formula & symmetry & system & method & remark & result & measured \\
\hline
tetragonal O2Zr (100) surface & - & 10.8 Å thin film & PBEsol & - & computed min. direct gap 3.478 eV & O2Zr (tetragonal, P42/nmc): smallest direct gap 5.87 eV (film, nanostructure, 5 nm layers in Al2O3 nanolaminate, Al2O3 absorption subtracted, optical transmission and reflection) \\
Ge3N4 & I-43d & neutral N vacancy, 28-atom cell & PBEsol & doubtful & net spin magnetisation per cell 0.925 μB & - \\
TiHfCN & P4/mmm & (110) surface, 4.5 Å film & PBEsol & - & vacuum work function 2.82 eV & - \\
GeO12Si4Sn & C222, no. 21 & - & SevenNet-0 (machine-learned potential) & - & formation enthalpy -2.37 eV/atom & - \\
α-Cl2Hg3S2 & - & arsenic substituting for sulfur (AsS), site fraction 1/8 & r²SCAN+D3(BJ) & - & net spin magnetisation per cell 1 μB; max. atomic spin moment ms 0.309 μB & - \\
SnSb2Te4 & R-3m & - & LAK & doubtful: it includes the strain energy of another functional's geometry & formation enthalpy -0.06 eV/atom & formation enthalpy -140.4 kJ/mol (298 K, EMF) \\
NPTaTi & I-4m2, no. 119 & - & LDA & - & formation enthalpy -1.01 eV/atom & - \\
ordered CdS0.2Te0.8 & Cm, no. 8 & bismuth substituting for tellurium (BiTe) (site 1 of 4), site fraction 1/12 & LAK & doubtful: the moment doesn't fit the electron count, so bands are partly filled on this k-mesh & net spin magnetisation per cell 0.556 μB; max. atomic spin moment ms 0.229 μB & - \\
FeB-type MnB & Pnma & (001) surface, 8.2 Å film & LDA & - & vacuum work function 4.90 eV & - \\
Sb2SSeTe & - & neutral Se-on-Sb antisite (next to 3 S and 3 Se) in a sheet, 35-atom cell & PBEsol & doubtful: the moment doesn't fit the electron count, so bands are partly filled on this k-mesh & net spin magnetisation per cell 0.836 μB; max. atomic spin moment ms 0.137 μB & - \\
Sb2Te3 & R-3m, no. 166 & nanosheet, 3L & PBE & - & computed band gap 0.27 eV & bulk Sb2Te3 (R-3m): band gap 0.28 eV \\
Ge2PbSi & P3m1, no. 156 & - & r²SCAN+SOC & - & density of electronic states g(E) within roughly 0.2 eV on either side of the Fermi level 0.124 states/eV per atom & - \\
intermetallic NiZnSn2 & P-3m1, no. 164 & - & PBEsol & without LO-TO splitting & top zone-centre optical mode 236 cm-1 & - \\
intermetallic In2Bi & P63/mmc, no. 194 & neutral missing indium atom (VIn) (11-fold site), 36-atom supercell, In-rich conditions & r²SCAN+D4 & doubtful: it includes the strain energy of another functional's geometry & ΔEf 0.12 eV & - \\
N3SiYZn & Cc, no. 9 & - & r2SCAN & - & average distance d_avg from Y to the 5 nearest atoms 2.385 Å & - \\
Ga3P2Sb & Imm2 & (010) surface, 12.2 Å film & RPBE & - & computed band gap 0.71 eV & Ga3P2Sb (alloy, F-43m): band gap 1.7 eV (film, spectroscopic ellipsometry) \\